{"formula": "NaTi2O4", "sg": "Fd-3m", "xc": "r2SCAN", "largest atomic magnetic moment [Bohr magnetons]": 0.26, "saturation magnetization [T]": 0.11, "abs((N_↑ − N_↓)/(N_↑ + N_↓)) at EF [%]": 25, "energetic preference for ferromagnetism over the lowest-lying alternative ordering [meV per magnetic atom]": 4}
{"formula": "Cs4PtCrSe4", "sg": "P2_1", "xc": "PBE", "largest atomic magnetic moment [Bohr magnetons]": 3.38, "saturation magnetization [T]": 0.00, "energetic preference for ferromagnetism over the lowest-lying alternative ordering [meV per magnetic atom]": -9}
{"formula": "Li2Mn4Au3", "sg": "C2", "xc": "r2SCAN", "largest atomic magnetic moment [Bohr magnetons]": 4.01, "saturation magnetization [T]": 0.00, "abs((N_↑ − N_↓)/(N_↑ + N_↓)) at EF [%]": 0.0, "energetic preference for ferromagnetism over the lowest-lying alternative ordering [meV per magnetic atom]": -309}
{"formula": "NiReO4", "sg": "Cmmm", "xc": "PBE", "largest atomic magnetic moment [Bohr magnetons]": 1.22, "saturation magnetization [T]": 0.00, "abs((N_↑ − N_↓)/(N_↑ + N_↓)) at EF [%]": 0.0, "energetic preference for ferromagnetism over the lowest-lying alternative ordering [meV per magnetic atom]": -66}
{"formula": "MnCrBr4", "sg": "Fdd2", "xc": "r2SCAN+U+rVV10", "largest atomic magnetic moment [Bohr magnetons]": 4.54, "saturation magnetization [T]": 0.29, "energetic preference for ferromagnetism over the lowest-lying alternative ordering [meV per magnetic atom]": -9}
{"formula": "CsCrCl3", "sg": "C2/c", "lab value": "CsCrCl3 (phase not stated): ordered moment 3.2 μB (for Cr, neutron diffraction)", "xc": "PBE", "largest atomic magnetic moment [Bohr magnetons]": 3.30, "saturation magnetization [T]": 0.00, "energetic preference for ferromagnetism over the lowest-lying alternative ordering [meV per magnetic atom]": -57}
{"formula": "Gd3Cu4Ge4", "sg": "Immm", "xc": "r2SCAN", "remark": "the magnetic order is undecided", "largest atomic magnetic moment [Bohr magnetons]": 7.09, "saturation magnetization [T]": 0.00, "abs((N_↑ − N_↓)/(N_↑ + N_↓)) at EF [%]": 0.0, "energetic preference for ferromagnetism over the lowest-lying alternative ordering [meV per magnetic atom]": -6}
{"formula": "CsCoS2", "sg": "Cmce", "xc": "r2SCAN", "largest atomic magnetic moment [Bohr magnetons]": 2.09, "saturation magnetization [T]": 0.00, "energetic preference for ferromagnetism over the lowest-lying alternative ordering [meV per magnetic atom]": -286}
{"formula": "La3NbS6", "sg": "R-3c", "xc": "r2SCAN+rVV10", "largest atomic magnetic moment [Bohr magnetons]": 0.93, "saturation magnetization [T]": 0.00, "abs((N_↑ − N_↓)/(N_↑ + N_↓)) at EF [%]": 0.0, "energetic preference for ferromagnetism over the lowest-lying alternative ordering [meV per magnetic atom]": -10.2}
{"formula": "TiMnFe2Sb2", "sg": "P-4m2", "xc": "PBE", "largest atomic magnetic moment [Bohr magnetons]": 2.59, "saturation magnetization [T]": 0.12, "abs((N_↑ − N_↓)/(N_↑ + N_↓)) at EF [%]": 98, "energetic preference for ferromagnetism over the lowest-lying alternative ordering [meV per magnetic atom]": 1}
{"formula": "perovskite TmCrO3", "lab value": "ordered moment 2.58 μB (for Cr, 4.2 K)", "xc": "PBE", "remark": "4f moments left out", "largest atomic magnetic moment [Bohr magnetons]": 2.25, "saturation magnetization [T]": 0.00, "energetic preference for ferromagnetism over the lowest-lying alternative ordering [meV per magnetic atom]": -36}
{"formula": "Li2VF4", "sg": "Cmmm", "xc": "r2SCAN+U", "largest atomic magnetic moment [Bohr magnetons]": 2.22, "saturation magnetization [T]": 0.00, "energetic preference for ferromagnetism over the lowest-lying alternative ordering [meV per magnetic atom]": -38}
{"formula": "U2BN", "sg": "R-3m", "xc": "r2SCAN", "largest atomic magnetic moment [Bohr magnetons]": 1.67, "saturation magnetization [T]": 0.00, "abs((N_↑ − N_↓)/(N_↑ + N_↓)) at EF [%]": 0.0, "energetic preference for ferromagnetism over the lowest-lying alternative ordering [meV per magnetic atom]": -23}
{"formula": "Li4MnOCl4", "sg": "P-3m1", "xc": "r2SCAN", "largest atomic magnetic moment [Bohr magnetons]": 4.01, "saturation magnetization [T]": 0.00, "energetic preference for ferromagnetism over the lowest-lying alternative ordering [meV per magnetic atom]": -99}
{"formula": "Sr2ScRuO6", "sg": "I4/m", "lab value": "Sr2ScRuO6 (P21/c): ordered moment 1.97 μB (for Ru, 3 K, neutron powder diffraction)", "xc": "r2SCAN", "largest atomic magnetic moment [Bohr magnetons]": 1.54, "saturation magnetization [T]": 0.00, "energetic preference for ferromagnetism over the lowest-lying alternative ordering [meV per magnetic atom]": -63.7}
{"formula": "Tc(SeO3)2", "sg": "Pa-3", "xc": "r2SCAN", "largest atomic magnetic moment [Bohr magnetons]": 1.69, "saturation magnetization [T]": 0.00, "energetic preference for ferromagnetism over the lowest-lying alternative ordering [meV per magnetic atom]": -25}